## orthorhombic BiZnSrNa in Imm2, No. 44
DFT-r2SCAN results
volume per atom: 30 A^3/atom

## cubic tungsten dioxide (WO2) in Fm-3m, No. 225
DFT-HSE06 results
volume per atom: 10 A^3/atom
expt.: WO2 (P21/c): volume 11.09 Å³/atom (diffraction)

## trigonal AsP in P-3m1, No. 164
r2SCAN+D3(BJ) results
volume per atom: 23 A^3/atom

## monoclinic Ag2SrGeS2Se2 in C2, No. 5
PET-OMat-S (machine-learned potential) results
volume per atom: 25 A^3/atom